{"formula": "AgInS4Zn2", "sg": "I-42m, tetragonal", "xc": "HSE", "volume [Å³ per atom]": 22.2}
{"formula": "C7PtRe2W6", "sg": "P-6m2, hexagonal", "xc": "r²SCAN", "volume [Å³ per atom]": 10.9}
{"formula": "O5RbSc3", "sg": "Pnma, orthorhombic", "xc": "r²SCAN", "volume [Å³ per atom]": 14.0}
{"formula": "K3Se4Ta", "sg": "Pmn21, orthorhombic", "xc": "r²SCAN+rVV10", "volume [Å³ per atom]": 37.6}
{"formula": "AsNiSc", "sg": "F-43m, cubic", "xc": "HSE", "volume [Å³ per atom]": 16.2}
{"formula": "AlGaIn2Te4", "sg": "P3m1, trigonal", "xc": "r²SCAN+rVV10", "volume [Å³ per atom]": 33.3}
{"formula": "In4Pt2Zr5", "sg": "Pnnm, orthorhombic", "xc": "r²SCAN", "volume [Å³ per atom]": 21.0}
{"formula": "AlPt3", "sg": "I4/mmm, tetragonal", "xc": "r²SCAN", "volume [Å³ per atom]": 14.9}
{"formula": "CaPb2Pd", "sg": "Cmcm, orthorhombic", "xc": "r²SCAN", "volume [Å³ per atom]": 25.2}
{"formula": "ullmannite-type IrSbSe", "xc": "r²SCAN+rVV10", "volume [Å³ per atom]": 19.9}
{"formula": "monoclinic Cu3S3Sb", "xc": "r²SCAN", "volume [Å³ per atom]": 19.0, "expt.": "Cu3S3Sb (I-43m): volume = 19.51 Å³/atom (diffraction)"}
{"formula": "Bi4Cs5LaTe10", "sg": "C2/m, monoclinic", "xc": "r²SCAN+rVV10", "volume [Å³ per atom]": 40.8}